Compound; Symmetry; Case; experiment; Method; Average volume per atom [Å³/atom]
3R-LaCuO2; -; -; volume = 18.10 Å³/atom (diffraction); PBE+U; 19
CuAu-ordered Ga0.5Al0.5N; -; -; -; PBE+D3; 11
zinc-blende cadmium telluride; -; +3.6% equibiaxial strain in (001); unstrained CdTe (F-43m): volume = 34.01 Å³/atom (diffraction); MACE-MPA-0 (machine-learned potential); 37
GaAl2SbAs2; I-4m2; -; -; GGA-PBE; 26
rock-salt scandium monosulfide; Fm-3m, cubic; at 7.5 gigapascals; ScS (Fm-3m) at ambient pressure: volume = 17.23 Å³/atom (diffraction); PET-OMAD-S (machine-learned potential); 16
marcasite iron disulphide; Pnnm, orthorhombic; at 5 gigapascals; FeS2 (Pnnm) at ambient pressure: volume = 13.61 Å³/atom (diffraction); GGA-PBEsol; 13
antifluorite rubidium telluride; -; -; -; PET-OMAD-S (machine-learned potential); 50
CdO; Fm-3m; at 4 GPa; CdO (Fm-3m) at ambient pressure: volume = 12.95 Å³/atom (diffraction); GGA-PBEsol; 13
Li2MgAg3; P-3m1; -; -; PET-OMAD-S (machine-learned potential); 16
ZnSiN2; R3m; +0.75% biaxial strain in the (0001) plane; -; PBE+D3(BJ); 11
B1 calcium selenide; -; -; -; vdW-DF-C09; 25
tetragonal thallium indium diselenide; I4/mcm, tetragonal; -; volume = 27.77 Å³/atom (diffraction); GGA-PBEsol; 27
BaMg2; P63/mmc; -; volume = 34.16 Å³/atom (diffraction); PET-OMAD-S (machine-learned potential); 32
trigonal CdZnSSe; P3m1, trigonal; -; -; LDA; 22
tetragonal Pb2SnSe3; I4/mmm, tetragonal; -; -; r²SCAN; 29
half-Heusler TiNiGe; F-43m; -; -; vdW-DF2; 16
gamma-TiAl; P4/mmm; -1% uniaxial strain along [110]; -; LDA; 15
tetragonal Ge2SiC; P-4m2, tetragonal; -3% [001] uniaxial strain; -; PET-MAD-S 1.6 (machine-learned potential); 16
rock-salt lanthanum phosphide; -; -; volume = 27.34 Å³/atom (diffraction); PET-OMAD-S (machine-learned potential); 27
cubic ordered Na0.25Li0.75Cl; Pm-3m, cubic; -; -; PBE+D3(BJ); 18
α-Sn; Fd-3m; -1.6% uniaxial strain along [110]; unstrained Sn (Fd-3m): volume = 34.19 Å³/atom (diffraction); PET-OMAD-S (machine-learned potential); 35
Zr2Ni; I4/mcm; -; volume = 18.32 Å³/atom (diffraction); GGA-PBE; 18
L12 ZrIr3; Pm-3m, cubic; -; volume = 15.29 Å³/atom (diffraction); GGA-PBEsol; 15
oldhamite (calcium sulphide); -; +0.8% equibiaxial strain in (111); unstrained CaS (Fm-3m): volume = 23.03 Å³/atom (diffraction); PBE+D3; 23
BaCd2P2; P-3m1; -; -; PET-OMat-S (machine-learned potential); 26
c-silicon; -; at 8 gigapascals; Si (Fd-3m) at ambient pressure: volume = 20.02 Å³/atom (diffraction); r2SCAN+rVV10; 19
tetragonal YGaN2; P-4m2, tetragonal; at 7.5 gigapascals; -; GGA-PBEsol; 14
perovskite MgCNi3; -; -1.2% equibiaxial strain in (001); -; GGA-PBEsol; 11
tetragonal YAu2; I4/mmm, tetragonal; -; -; PET-OMAD-S (machine-learned potential); 20
rhombohedral Mg2Ni3P; R-3m, rhombohedral; -; -; r²SCAN; 13
tetragonal lithium indium oxide; -; -1% equibiaxial strain in (001); -; PBE+D3; 11
rhombohedral magnesium germanium nitride; R3m, rhombohedral; -; -; GGA-PBEsol; 12